First-principles data

Task: estimate the DFT-LDA result for tetragonal Ag1 Au1 [P4/mmm, tetragonal].
Answer: calculated band gap 0.00 eV

Experimentally, BN (P-6m2) at ambient pressure has an optical gap of 6.04 eV (deep-UV cryogenic micro-photoluminescence of the exciton).
Q: What does GW (G₀W₀@PBE) give for BN [P-6m2] (at 6 GPa)?
A: The calculated band gap is 5.74 eV.

Task: estimate the PBE0@PBE result for cristobalite-type BAsO$_{4}$ [I-4, tetragonal].
Answer: calculated band gap 7.56 eV

Measurements on BaO (Fm-3m) find a band gap of 4.0 eV (rocksalt).
Q: What does DFT (PBEsol) give for rock-salt BaO [Fm-3m, cubic]?
A: The calculated band gap is 1.83 eV.

Q: What does DFT (PBEsol) give for tetragonal Mg1 Se3 Zn2 [I-4m2, tetragonal]?
A: The calculated band gap is 1.57 eV.

When SrSb2O6 (P-31m) is measured, the band gap is 5.0 eV (powder, optical).
Task: estimate the PBE0@PBE result for rosiaite-type SrSb$_{2}$O$_{6}$.
Answer: calculated band gap 5.46 eV

Measurements on unstrained BaS (rock salt, Fm-3m) find a band gap of 3.8 eV.
Q: What does PBE0 give for rock-salt BaS [Fm-3m, cubic] (+1.5% (111) biaxial strain)?
A: The calculated band gap is 3.87 eV.

Q: What does revPBE+SOC give for tetragonal Al5 Nb1 Ti1 W1 [P4/mmm, tetragonal]?
A: The calculated band gap is 0.00 eV.

Experiment gives unstrained GaAs (cubic, F-43m) a band gap of 1.4 eV (298 K).
Q: What does PBE0 give for cubic GaAs ([001] axis strained uniaxially by +1.5%)?
A: The calculated band gap is 1.84 eV.

Experiment gives unstrained CdF2 (Fm-3m) a band gap of 8.0 eV (approximate).
Task: estimate the DFT (PBEsol) result for cubic CdF$_{2}$ (+1.6% (001) biaxial strain).
Answer: calculated band gap 2.79 eV

Task: estimate the PBE0@PBE result for rhombohedral Ba1 Hg1 O2 [R-3m, rhombohedral] (-0.5% (0001) biaxial strain).
Answer: calculated band gap 4.65 eV

Task: estimate the GW (G₀W₀@PBE) result for antifluorite K$_{2}$Se.
Answer: calculated band gap 3.78 eV

Q: What does DFT (PBEsol) give for half-Heusler LuPdSb?
A: The calculated band gap is 0.17 eV.

As measured, NaYS2 (R-3m) has a band gap of 4.01 eV (doped, band edge in photoluminescence excitation).
Q: What does GW (G₀W₀@PBE) give for NaYS2 [R-3m] (at 2 GPa)?
A: The calculated band gap is 3.54 eV.

Task: estimate the HSE06@PBE result for SrPb3Se4 [Pm-3m].
Answer: calculated band gap 0.75 eV

Experiment gives InP (F-43m) a band gap of 1.3 eV (300 K).
Task: estimate the DFT-LDA result for zinc-blende InP.
Answer: calculated band gap 0.56 eV

In the lab, GaAl2N3 (alloy, P63mc) shows a band gap of 4.87 eV (film, optical transmittance and reflectance).
Task: estimate the DFT (PBEsol) result for GaAl2N3 [I-4m2].
Answer: calculated band gap 3.14 eV

Task: estimate the WC result for tetragonal ordered LaSb$_{0.5}$P$_{0.5}$ [P4/mmm, tetragonal].
Answer: calculated band gap 0.00 eV

Q: What does DFT (PBE) give for tetragonal C1 N1 Ta1 Zr1 [P4/mmm, tetragonal]?
A: The calculated band gap is 0.00 eV.

Measurements on unstrained AuSn (B8_1, P63/mmc) find a band gap of 0 eV (a metal, no gap).
Task: estimate the DFT (PBEsol) result for δ-AuSn [P63/mmc] (+0.8% biaxial strain in the (11-20) plane).
Answer: calculated band gap 0.00 eV

In experiments on unstrained MgO (Fm-3m), the band gap is 7.7 eV (direct, optical).
Q: What does HSE06 hybrid DFT give for periclase (MgO) (under +4.5% shear between [001] and [110])?
A: The calculated band gap is 6.24 eV.

Task: estimate the HSE06 hybrid DFT result for tetragonal ordered Sn$_{0.25}$Si$_{0.75}$ [P-4m2, tetragonal] ([100] axis strained uniaxially by -0.8%).
Answer: calculated band gap 0.70 eV

When unstrained C (graphite, P63/mmc) is measured, the band gap is 0.0 eV (0 K).
Task: estimate the r2SCAN+rVV10 result for graphite (C) [P6$_{3}$/mmc, hexagonal] (+1% (0001) biaxial strain).
Answer: calculated band gap 0.00 eV

Task: estimate the PBE0 result for hexagonal I1 Li1 S3 [P6$_{3}$, hexagonal].
Answer: calculated band gap 3.25 eV